Computed values

tetragonal Ho2NiTe2 [P-4m2]
functional: r2SCAN meta-GGA
volume: 23.6 Å³ per atom

tetragonal KMnO3 [P4mm]
functional: r2SCAN+U
remark: the magnetic order is undecided
largest atomic moment: 2.08 μB
magnetisation: 0.49 T
size of the spin polarisation at Fermi level: 13 %
lead of parallel spins over the best other order: 0.0 meV per magnetic atom

NbN/HfO2/SiO2 structure (t_HfO2 = 1.8 nm, t_SiO2 = 1 nm) whose cap, oxygen and second planes respectively contain 1 Mg, 2 N and 2 vacancies
functional: DFT (PBEsol)
work of separation: 5.33 J/m²

trigonal AcInI [P-3m1]
functional: vdW-DF-cx
energy of formation: -0.99 eV per atom

Hg in 400 nm of Ga21In15N36, doped to 1e17 cm⁻³
functional: VASP (PBE+U)
open-circuit voltage: 1.50 V

cubic perovskite LiBaF3
functional: r2SCAN+rVV10
theoretical least direct gap: 7.37 eV
measured: optical gap 10.08 eV (single crystal, VUV absorption edge)

CaBiO2Cl [P21/m]
functional: r2SCAN+rVV10
energy of formation: -2.29 eV per atom

tetragonal BaIr2Ga2(001) [I4/mmm], same orientation, cut at a different position
functional: DFT (PBE)
surface energy: 0.88 J/m²

orthorhombic Ba2NiSi(310) [Cmcm], same orientation, cut at a different position
functional: r2SCAN meta-GGA
surface energy: 0.43 J/m²

cubic Cs2NaBiCl6 [Fm-3m]
functional: r2SCAN+rVV10
density: 3.78 g/cm³
energy above competing phases: -12 meV/atom
cohesive energy: 3.25 eV/atom

orthorhombic CrAl6 [Cmcm]
functional: r2SCAN meta-GGA
largest atomic moment: 1.67 μB
magnetisation: 0.00 T
size of the spin polarisation at Fermi level: 0.0 %
lead of parallel spins over the best other order: -8.8 meV per magnetic atom

tetragonal LaNi2Si2 [I4/mmm]
functional: r2SCAN meta-GGA
volume: 16.3 Å³ per atom

tetragonal Rb3BN2(101) [I4/mmm], same orientation, cut at a different position
functional: r2SCAN+rVV10
remark: may be polar
surface energy: 0.39 J/m²

rhombohedral PbThI6 [R-3], thallium incorporated on the lead sublattice
functional: r2SCAN+rVV10
room-temperature width of the emission band: 0.35 eV
defect's Huang-Rhys factor: 27.3

hexagonal YNi4Cu(10-10) [P6/mmm]
functional: PET-MAD, on structures that it relaxed and DFT didn't
remark: on the YNi side of (10−10), nearest to Ni
barrier to splitting gaseous N2 by a learned potential, which relaxed the structures: 0.26 eV
barrier to splitting adsorbed N2 by a learned potential, which relaxed the structures: 1.95 eV
transition-state energy for splitting N2 by a learned potential, which relaxed the structures: 0.26 eV
energy of N2's fragments side by side by a learned potential, which relaxed the structures: 0.22 eV

paraelectric PbBi2Nb2O9
functional: HSE06 hybrid DFT
theoretical least direct gap: 3.42 eV